Calculated properties

At the PBEsol level, Sc$_2$AsS (R$\bar{3}$m) shows an energy of formation of -1.7 eV per atom.
According to HSE06, Bi$_2$GeO$_5$ (Cmc2$_1$) (-3% equibiaxial strain in (001)) has a calculated smallest direct gap of 3.740 eV. As measured, Bi2GeO5 (orthorhombic, Cmc21) has an optical gap of 3.35 eV (powder, nanostructure, from absorption edge near 370 nm, nanosheet microflowers, UV-vis diffuse reflectance).
According to LDA+U, MnIn2S2Se2 (C2) (spins parallel) has a net moment of 0.7 μB per atom.
At the AM05 level, ZrMoSn2S8 (C2/m) (+1.2% uniaxial strain along [100]) shows a density of states within about 0.4 eV of the Fermi level of 0.469 states/eV per atom.
According to HSE06, 1T-palladium ditelluride has a volume of 24 Å³ per atom. Experimentally, it has a volume of 23.90 Å³/atom (113 K, diffraction).
According to SCAN, Ge$_3$Si$_2$C (Cm) (under an applied pressure of 12 GPa) has a density of states within about 0.2 eV of the Fermi level of 0.077 states/eV per atom.
At the TPSS level, PbFCl-type CaFCl (-1.2% equibiaxial strain in (001)) shows a calculated smallest direct gap of 5.941 eV.
At the HSEsol level, LaMn3O4 (Pm-3n) (remark: without LO-TO splitting) shows a top optical phonon of 463 cm⁻¹.
According to PET-OMat-S (machine-learned potential), In$_3$AlN$_2$Sb$_2$ (Amm2) has a volume of 23 Å³ per atom.
At the HSE06 level, Ba$_4$SnGe$_3$O$_{12}$ (P1) (under biaxial strain of +2% in the (001) plane, other dimensions fixed) shows a mean distance to the nearest neighbour of 1.955 Å, a shortest distance from Ge to its first shell of neighbours of 1.721 Å and a longest distance from Ge to its first shell of neighbours of 1.821 Å.
According to PBEsol, La$_2$TaNbO$_8$ (P2) (under +1.5% shear between [100] and [010]) has a mean electron mass of 2.32 electron masses.
At the r2SCAN level, Sr$_5$LaN$_4$ (C2/m) (-0.5% equibiaxial strain in (100)) shows a volume of 24 Å³ per atom.
According to PET-MAD-S 1.6 (machine-learned potential), Rb$_2$CaMgSb$_2$ (P$\bar{4}$m2) has a bulk modulus of 21 GPa.
According to r2SCAN, W (Pm-3n) has a density of states within about 0.2 eV of the Fermi level of 0.330 states/eV per atom, a shear modulus (Hill average) of 144.6 GPa, a Young's modulus (Hill average) of 376.3 GPa, an elastic constant C11 of 630.8 GPa, an elastic constant C12 of 158.3 GPa and an elastic constant C44 of 102.9 GPa. Experiment gives W (Im-3m) a Young's modulus of 410 GPa (wire). Experiment gives W (bcc, Im-3m) a shear modulus of 160.6 GPa.
At the LAK level, V$_3$Nb$_3$Ge$_2$Si (P$\bar{6}$2m) (without spin polarization) shows a density of states within about 0.4 eV of the Fermi level of 0.991 states/eV per atom.
At the r2SCAN level, In$_3$AlGa$_2$As$_3$Sb$_3$ (P31m) shows a bulk modulus of 56 GPa.